Calculated properties

SevenNet-0 (machine-learned potential) gives Al3P2As (space group P3m1, #156) (uniaxially strained by +0.75% along [0001]) (remark: without LO-TO splitting) a highest Γ-point phonon frequency of 400 cm⁻¹.
SevenNet-l3i5 (machine-learned potential) predicts that PbRuO3Se (space group Amm2, #38) (remark: doubtful: it relaxed to a cell whose proportions differ from the given one's by over 8%; without LO-TO splitting) has a highest Γ-point phonon frequency of 514 cm⁻¹.
PET-MAD-S 1.6 (machine-learned potential) gives NaNbS2 (space group P6_3/mmc, #194) (ε_biax = -2.25% in the (0001) plane, all other strains zero) (remark: without LO-TO splitting) a highest Γ-point phonon frequency of 412 cm⁻¹.
DFT-PBE gives TaSi2 (space group I4/mmm) (on the lattice of WSi2) (remark: doubtful: differences from other cells or methods may come from unequal k-meshes, smearings or other settings; without LO-TO splitting) a highest Γ-point phonon frequency of 403 cm⁻¹.
MACE-MPA-0 (machine-learned potential) gives Ga2AlN2P (space group P3m1, #156) (remark: without LO-TO splitting) a highest Γ-point phonon frequency of 582 cm⁻¹.
MACE-MPA-0 (machine-learned potential) predicts that InAlO3 (space group P6_3/mmc, #194) (remark: without LO-TO splitting) has a highest Γ-point phonon frequency of 726 cm⁻¹.
PET-MAD-S 1.6 (machine-learned potential) gives hexagonal close-packed Ru (ε_biax = +2.25% in the (0001) plane, all other strains zero) (remark: without LO-TO splitting) a highest Γ-point phonon frequency of 218 cm⁻¹.
Stillinger-Weber (force field) predicts that ordered HgS0.6Se0.4 (space group I-4m2, #119) (remark: without LO-TO splitting) has a highest Γ-point phonon frequency of 344 cm⁻¹.
PET-OMat-S (machine-learned potential) gives a free-standing 2D crystal of GeSe (remark: without LO-TO splitting) a highest Γ-point phonon frequency of 232 cm⁻¹.
r2SCAN+D3(BJ) gives CdCl2 (space group R-3m, #166) (strained +4.5% in shear between [1-100] and [0001]) (remark: without LO-TO splitting) a highest Γ-point phonon frequency of 236 cm⁻¹.
DFT-PBEsol gives hexagonal CdSe (biaxial ε_∥ = +0.75%, (0001) plane) (remark: without LO-TO splitting) a highest Γ-point phonon frequency of 184 cm⁻¹.
DFT-PBEsol gives In2AlAs3 (space group I-4m2, #119) (remark: without LO-TO splitting) a highest Γ-point phonon frequency of 342 cm⁻¹.
DFT-PBEsol gives CsBr (space group Fm-3m) (on the lattice of CsI) (remark: without LO-TO splitting) a highest Γ-point phonon frequency of 38 cm⁻¹. Experimentally, unstrained CsBr (Pm-3m) has a highest zone-centre phonon of 76.39 cm⁻¹ (measured phonon dispersion).
MACE-MPA-0+D3(BJ) (machine-learned potential) predicts that Na2MgSn (space group P6_3/mmc, #194) (uniaxially strained by +2% along [0001]) (remark: without LO-TO splitting) has a highest Γ-point phonon frequency of 235 cm⁻¹.
SevenNet-l3i5 (machine-learned potential) predicts that Cu2IrAg (space group C2/m, #12) (remark: without LO-TO splitting) has a highest Γ-point phonon frequency of 221 cm⁻¹.
SevenNet-l3i5+D3(BJ) (machine-learned potential) gives InGaPSb (space group Pmm2, #25) (remark: without LO-TO splitting) a highest Γ-point phonon frequency of 330 cm⁻¹.